Calculated properties

Calculations on Li2MgPb intermetallic (P63/mmc) with PET-OMat-S (machine-learned potential) yield a formation energy from the elements of -0.2 eV per atom.
Calculations on 3R-CaSi2 (R-3m) (-2.4% biaxial strain in the (0001) plane) with PW91 yield a computed energy gap of 0.0 eV. When unstrained CaSi2 (3-layer polytype, R-3m) is measured, the band gap is 0 eV (metallic, no gap).
Calculations on ordered W0.5Mo0.5S2 (Pm) with PBE+D3(BJ) yield a harmonic mean of the directional hole effective masses of 0.669 m_0.
With PW91, we obtain for FeCo2Pd (P4mm) (+3.6% biaxial strain in the (110) plane) a net spin moment of 1.6 Bohr magnetons per atom.
With GGA-PBEsol, we obtain for RuNi intermetallic (R-3m) a theoretical density of 11.03 g/cm³, a ⟨dNN⟩ of 2.557 Å, a length of lattice vector a of 2.587 Å, a unit-cell parameter c of 12.45 Å and an average distance from the Ru site to its 12 nearest neighbors of 2.572 Å.
Calculations on ordered W0.5Mo0.5O3 (Cmm2) (Cmm2 configuration 2 as starting geometry) with RPBE (remark: doubtful: it includes the strain energy of another functional's geometry) yield a formation energy from the elements of -1.9 eV per atom.
With GGA-PBE, we obtain for a sheet of Sn3S4Se2 (+1.5% biaxial strain in its plane) (remark: doubtful) a CBM depth below vacuum of 5.1 eV.
With bond-order (force field), we obtain for CdTe (cadmium telluride) ((001) in-plane biaxial strain of -1.2%) (remark: without LO-TO splitting) a highest Γ-point phonon frequency of 187 cm^-1. As measured, unstrained CdTe (F-43m) has a highest zone-centre phonon of 141 cm⁻¹ (Raman scattering).